DFT results

crystal	space group	system	functional	remark	result	lab value
AuNa2KS2	Pnnm, orthorhombic	-	SevenNet-l3i5 (machine-learned potential)	doubtful: it relaxed to a cell whose proportions differ from the given one's by over 8%	atomic volume 28.1 Å³ per atom	-
B2PSb	P-4m2, tetragonal	under +2.25% shear between [110] and [001]	DFT-PBEsol	-	⟨dNN⟩ 2.054 Å; shortest Sb–neighbor distance in the first coordination shell 2.200 Å; first-shell Sb bond distance (max.) 2.217 Å	-
hexagonal Y2O3	P-3m1, trigonal	-	BEEF-vdW	-	atomic volume 13.9 Å³ per atom	Y2O3 (Ia-3): volume 14.87 Å³/atom (diffraction)
CrB-type NbB	-	biaxial ε∥ = +1.5%, (010) plane	DFT-PBEsol	-	atomic volume 11.5 Å³ per atom	unstrained NbB (Cmcm): volume 11.39 Å³/atom (diffraction)
Ga8Sb7As	F-43m, cubic	-	PET-MAD-S 1.6+D3(BJ) (machine-learned potential)	-	excess enthalpy over a mechanical mixture of F-43m GaAs and F-43m GaSb 11.92 meV/atom	-
RuMgO4	Pnc2, orthorhombic	biaxial ε∥ = +0.8%, (001) plane	DFT-HSE06	doubtful: it relaxed to a cell whose proportions differ from the given one's by over 8%	calculated band gap 0.88 eV	-
Sc4SiGeS2	I-4m2	-	PET-OMat-S (machine-learned potential)	without LO-TO splitting	top zone-centre optical mode 331 cm-1	-
CuAlSeS	Cm	-	r²SCAN+SOC	-	atomic volume 20.1 Å³ per atom	-